Calculated properties

LAK gives O6ScSr2Ta (space group No. 123) (remark: doubtful) a direction-averaged hole mass mh (harmonic mean) of 1.493 m_0. r²SCAN predicts that ordered Mg0.5Zn0.5O (space group No. 166) (remark: without LO-TO splitting) has a highest phonon wavenumber at q = 0 (without LO–TO splitting) of 635 cm^-1. r²SCAN predicts that CoNiRu2 (space group No. 10) (remark: doubtful: it includes the strain energy of another functional's geometry) has a formation energy per atom of 0.22 eV per atom. HSE06 gives manganese(II) telluride (space group No. 194) a magnetic moment of 0.00 μ_B/atom. LDA predicts that Li2O6SnTe (space group No. 146) (remark: doubtful: it includes the strain energy of another functional's geometry) has a formation energy per atom of -1.92 eV per atom. SevenNet-l3i5 (machine-learned potential) gives Al3Cu (space group No. 166) a formation energy per atom of -0.06 eV per atom. r²SCAN gives TaNbCN (space group P-6) (+0.75% biaxial strain in the (11-20) plane) a D(E) averaged from about 0.4 eV below to about 0.4 eV above EF of 0.328 states/eV per atom. PBE+U predicts that Mn4O9Sr (space group No. 59) has a formation energy per atom of -1.98 eV per atom. SevenNet-0 (machine-learned potential) predicts that AlB3N2P2 (space group P3m1) has a c11 of 217.1 GPa, a c12 of 239.0 GPa, a c13 of 128.9 GPa, a c33 of 370.6 GPa and a c44 of 57.04 GPa. GLLB-SC gives GeO6Si2 (space group No. 21) (-1% strain applied along the [001] axis) (remark: doubtful) a direction-averaged hole mass mh (harmonic mean) of 3.271 m_0. GFN1-xTB (tight binding) predicts that cubic gallium(III) nitride (biaxially strained by -1.2% in the (001) plane) has a volume of 12.8 A^3/atom. Experiment gives unstrained GaN (P63mc) a volume of 11.52 Å³/atom (diffraction). PET-OMAD-S (machine-learned potential) predicts that niobium monophosphide (space group No. 109) has a G_VRH of 93.24 GPa, an isotropic Young's modulus in the Voigt–Reuss–Hill (VRH) scheme of 237.9 GPa, a c11 of 290.2 GPa, a c12 of 153.2 GPa, a c13 of 121.1 GPa and a c33 of 237.2 GPa. In the lab, it shows a C11 of 350 GPa (tetragonal non-centrosymmetric, single crystal, 77 K, ultrasound pulse-echo) and a C33 of 280 GPa (tetragonal, 1.8 K, ultrasound pulse-echo with density).